Al2CuAgS4 (I-4, tetragonal) | PBE+D3 | formation energy -0.91 eV/atom
AsSbSe2Te (R3m) | LDA (remark: doubtful: the gap is so narrow that the bands may be inverted) | hole mass (harmonic mean over directions) 0.129 m_e
PtFe5 (P4/mmm) | PET-OMat-S (machine-learned potential) | formation energy -0.05 eV/atom
HfCo2BaO6 (R-3c, rhombohedral) | PBE+U | largest spin moment on one atom 2.960 μB
ordered Sn0.5Ge0.5Si2N4 (Pm, monoclinic) | MACE-MPA-0 (machine-learned potential) | formation energy -0.71 eV/atom
ordered Cd0.5Zn0.5S0.5Se0.5 (R3m, rhombohedral) | PBE | formation energy -0.69 eV/atom
NaI (Fm-3m, cubic), at 3 GPa | PBE | volume 30.3 Å³/atom [experimental value: NaI (Fm-3m) at ambient pressure: volume = 33.90 Å³/atom (diffraction)]
CaCu5-type Cu5Sr (P6/mmm, hexagonal) | PBEsol | lattice constant a 5.182 Å | lattice constant c 3.952 Å | density 7.324 g/cm³ | mean distance to the nearest neighbour 2.564 Å | shortest distance from Sr to its first shell of neighbours 2.992 Å | longest distance from Sr to its first shell of neighbours 3.258 Å [experimental value: a = 5.261, c = 4.058 Å (diffraction)]
CdS (P6_3mc, hexagonal), on the lattice of CdSe | PBEsol | lowest optical phonon at the zone centre (negative if imaginary) 50.36 cm⁻¹
ordered TaSi1.5Ge0.5C2 (P3m1, trigonal) | PBE | density of states within about 0.2 eV of the Fermi level 0.462 states/eV per atom
GaPb2 (I4/mmm, tetragonal) | MACE-MPA-0 (machine-learned potential) | elastic constant C44 12.77 GPa | Poisson's ratio (Hill average) 0.412 | longitudinal speed of sound in a polycrystal 2.297 km/s | transverse speed of sound in a polycrystal 0.887 km/s | elastic Debye temperature 99.08 K
Zr4HfO10 (R-3m) | SevenNet-l3i5 (machine-learned potential) (remark: without LO-TO splitting) | highest zone-center phonon 608 cm-1
L10 AuAg (P4/mmm), -0.5% biaxial strain in the (100) plane | EAM (force field) (remark: without LO-TO splitting) | highest zone-center phonon 159 cm-1
AlScP2 (R-3m, rhombohedral) | PET-OMAD-S (machine-learned potential) | formation energy -0.90 eV/atom
MoHgNSb (P3m1, trigonal) | MACE-MPA-0 (machine-learned potential) | lowest optical phonon at the zone centre (negative if imaginary) 48.18 cm⁻¹
TaSbO5 (I4mm, tetragonal) | PBEsol | volume 18.5 Å³/atom
Ga2Al3As4Bi (R3m, rhombohedral) | PBE+D3(BJ) | density of states within about 0.2 eV of the Fermi level 0.046 states/eV per atom
Li4VO4 (I-4) | PET-OMat-S (machine-learned potential) | shear modulus (Hill average) 20.52 GPa | Young's modulus (Hill average) 54.86 GPa | elastic constant C11 72.08 GPa | elastic constant C12 39.95 GPa | elastic constant C13 49.69 GPa | elastic constant C33 88.64 GPa
O3-ScNaO2 | PBE | volume 12.0 Å³/atom [experimental value: volume = 11.77 Å³/atom (diffraction)]
Cu2AgCo (P4/mmm, tetragonal), at 5 GPa | PBE | volume 12.8 Å³/atom
BiSbSe3, 2D form | PBE+D3(BJ) | electron affinity 4.93 eV
Ga2Ti2CeSb (P4mm, tetragonal), at 2 GPa | SCAN | density of states within about 0.2 eV of the Fermi level 0.935 states/eV per atom | spin polarisation near the Fermi level 9.58 % | largest spin moment on one atom 0.817 μB
LiSbOSe (R3m, rhombohedral), on the lattice of LiSbOS | r2SCAN | theoretical band gap 1.58 eV
ordered Hf0.6Zr0.4N (Immm, orthorhombic), -4.5% uniaxial strain along [010] | PBEsol | density of states within about 0.2 eV of the Fermi level 0.290 states/eV per atom | energy relative to the unstrained cell 51.58 meV/atom | uniaxial stress, positive in tension -34.56 GPa